Calculated properties

Nd₂O₂Se (P-3m1, trigonal) by PBE (remark: 4f levels left out) -> calculated band-gap energy 2.1 eV
Mo3Se2S4 (Cmcm) by HSE06 -> calculated band-gap energy 1.6 eV
LiAgPb₂F₆ (P2₁/c, monoclinic) by HSE06 -> calculated band-gap energy 5.0 eV
Pt₃Ga₃Ge₄ (Im-3m, cubic), no spin by r2SCAN+rVV10 -> calculated band-gap energy 0.0 eV
K2SrI4 (I-42d) by HSE06 -> calculated band-gap energy 4.7 eV
InSBr (P21/m) by DD-RSH-CAM with spin-orbit coupling -> calculated band-gap energy 3.7 eV
Ta₃C₃SeCl (R-3m, rhombohedral) by HSE06 -> calculated band-gap energy 0.0 eV
PHF2 (P-1) by HSE06 -> calculated band-gap energy 4.1 eV
Na₄SrP₂ (R-3m, rhombohedral) by r²SCAN -> calculated band-gap energy 1.4 eV
ZnGaAsTe (Pmn2₁, orthorhombic) by HSE06 -> calculated band-gap energy 1.5 eV
Li₃Zn₂Sn₄ (P6₃/mmc, hexagonal) by r²SCAN -> calculated band-gap energy 0.0 eV
B2 NiBe by PBE -> calculated band-gap energy 0.0 eV
RuSbS (P2₁/c, monoclinic) by r²SCAN -> calculated band-gap energy 1.1 eV
TbCo2B2 (I4/mmm) by PBE (remark: 4f levels left out) -> calculated band-gap energy 0.0 eV
ZrPCl (Pmmn, orthorhombic) by HSE06 -> calculated band-gap energy 0.8 eV
KBiSI₂ (P2₁/m, monoclinic) by HSE06 -> calculated band-gap energy 2.1 eV
Ca₂As (I4/mmm, tetragonal) by HSE06 -> calculated band-gap energy 0.5 eV
Sr2Sb2O2Se3 (C2/m) by HSE06 -> calculated band-gap energy 1.2 eV [experiment: Sr2Sb2O2Se3 (P21/c): band gap 1.72 eV (powder, diffuse reflectance)]
Ag₂Au₄S₃ (Pnn2, orthorhombic) by HSE06 -> calculated band-gap energy 1.6 eV
SrMg₂Al₂N₄ (Cm, monoclinic) by HSE06 -> calculated band-gap energy 3.7 eV
K₁₃Fe₄O₁₇ (P-1, triclinic) by r2SCAN+U -> calculated band-gap energy 0.6 eV
Na₃MgVO₅ (C2/m, monoclinic) by r²SCAN -> calculated band-gap energy 2.2 eV
Cs₂NaTaS₄ (Fddd, orthorhombic) by HSE06 with spin-orbit coupling -> calculated band-gap energy 3.8 eV
LuBi₂O₄Cl (P4/mmm, tetragonal) by HSE06 -> calculated band-gap energy 2.5 eV